DFT results

NaCl-type thallium iodide / HSE06 / computed bandgap energy: 2.75 eV [lab value: TlI (Cmcm): band gap = 2.8 eV]
antiperovskite Sr3SbN (Pm-3m) / G0W0 with spin-orbit coupling / computed bandgap energy: 1.13 eV [lab value: band gap = 1.15 eV (powder, diffuse reflectance)]
calcite-type indium borate / r2SCAN+rVV10 / crystal density: 5.54 g/cm³ / signed distance to the hull of all other phases (positive above): -93 meV per atom / cohesive energy: 5.84 eV atom⁻¹
Ta2CrB2 (211) surface (P4/mbm), ISPIN = 1 / PBEsol / surface formation energy: 3.85 J m-2